With optB86b-vdW, we obtain for Y substituting for Hf (site 3 of 3) in Hf2TaNbC4 (C2/m) (25% Y) a density of states within about 0.4 eV of the Fermi level of 0.282 states/eV per atom.
With LDA, we obtain for the (100) face of t-HfO2 (3.6 Å film) an ionization energy of 6.43 eV.
With GGA-PBEsol, we obtain for the (100) face of tetragonal B2 C1 Lu1 Ni2 (I4/mmm) (5.1 Å film) a work function of 4.32 eV.
With r2SCAN+D3(BJ)-ATM, we obtain for a two-dimensional (2D) nanosheet of monoclinic S4 V1 W1 (C2/m) (2 layers) a work function of 6.02 eV.
With PET-OMat-S (machine-learned potential), we obtain for the (001) face of monoclinic Ag1 Al5 (P2/m) (13.9 Å film) a surface energy of 0.73 J/m2.
Calculations on the (11-20) face of rhombohedral K1 S2 Y1 (R-3m) (8.1 Å film) with GGA-PBEsol yield an electron affinity of 2.26 eV.
With GGA-PBEsol, we obtain for a (11-20) film of Si3C (about 8 Å thick) a lattice constant a of 5.731 Å, a lattice constant b of 6.292 Å, a mean distance to the nearest neighbour of 1.996 Å and a height between the outermost atoms of 8.005 Å.
With HSEsol, we obtain for antifluorite Li2Te (Fm-3m) a calculated widest gap near the Fermi level of 3.094 eV and a calculated gap between filled and empty levels of 3.094 eV.
With GGA-PBEsol, we obtain for a two-dimensional (2D) nanosheet of Al1 In1 Se1 Te1 (remark: doubtful) an electron affinity of 4.28 eV.
With GGA-PBEsol, we obtain for the As_S defect (7-fold site) in orthorhombic Cs2 S3 (Cmc2_1) (8.33% As) a net spin moment of the cell of 1 μB and a largest spin moment on one atom of 0.209 μB.
Calculations on the Si_Ga defect (site 2 of 4) in monoclinic Al1 Ga2 N2 P1 (Cm) (1 in 8) with GGA-PBE yield a substitution energy of 0.33 eV.
With PET-OMat-S (machine-learned potential), we obtain for the neutral B_i defect in rhombohedral Cr2 S3 (R-3) (30-atom cell, Cr-rich) a defect formation energy of 1.97 eV.
With GGA-PBE, we obtain for 2H-SiC (P63mc) (remark: doubtful: it includes the strain energy of another functional's geometry) an energy of formation of -0.26 eV/atom. Measurements on SiC (β, F-43m) find a formation enthalpy of -65 kJ/mol (298.15 K).
With HSE06, we obtain for the (010) face of monoclinic Al2 Ga1 N4 Y1 (C2/m) (6.1 Å film) a calculated smallest direct gap of 2.090 eV.
With PBE0, we obtain for trigonal Ga1 P1 (P3m1) a calculated widest gap near the Fermi level of 3.085 eV and a calculated gap between filled and empty levels of 3.085 eV. Experimentally, Ga1 P1 (zincblende, F-43m) has a band gap of 2.25 eV (300 K).
Calculations on the neutral V_Sr defect in monoclinic B2 Mg1 S6 Sr2 (C2/m) (33-atom cell) with GGA-PBEsol yield a mean outward shift of the defect site's first shell of neighbours of 0.143 Å and a largest shift of a host atom of 1.057 Å.
Calculations on rhombohedral Cd5 S2 Se1 Te2 (R3m) with SevenNet-l3i5 (machine-learned potential) yield an elastic constant C44 of 12.38 GPa, a Poisson's ratio (Hill average) of 0.351, a longitudinal speed of sound in a polycrystal of 3.380 km/s, a transverse speed of sound in a polycrystal of 1.619 km/s and an elastic Debye temperature of 173.1 K.
Calculations on tetragonal Ca1 Cl1 P1 Sr1 (P4/mmm) with PBEsol+D3(BJ) (remark: doubtful: it includes the strain energy of another functional's geometry) yield an energy of formation of -1.68 eV/atom.
With AM05, we obtain for rhombohedral La3 O6 Sc1 (R3) (remark: doubtful) a hole mass (harmonic mean over directions) of 1.957 m_e.
Calculations on a neutral O vacancy (next to 2 Ir and 1 Nb) in NbWIr2O8 (Cmmm) (24-atom cell) with GGA-PBEsol yield a mean outward shift of the defect site's first shell of neighbours of -0.120 Å and a largest shift of a host atom of 0.154 Å.
With r²SCAN, we obtain for the (11-20) face of rhombohedral Ba1 O2 Sr1 (R-3m) (5.7 Å film) an electron affinity of 1.29 eV.
Calculations on the (11-20) face of trigonal Ga1 In1 N1 Sb1 (P3m1) (7.7 Å film) with LDA (remark: doubtful: it includes the strain energy of another functional's geometry) yield a surface energy of 0.31 J/m2.
Calculations on the neutral V_S defect (3-fold site) in monoclinic P4 S3 Se3 (Cm) (30-atom cell) with PBE+D3(BJ) yield a density of states within about 0.4 eV of the Fermi level of 0.217 states/eV per atom.
Calculations on the (110) surface of anatase-type SnO2 (I41/amd) (5.7 Å film) with GGA-PBE yield an ionization energy of 6.97 eV. In experiments on SnO2 (rutile, P42/mnm), the ionisation energy is 8.5 eV.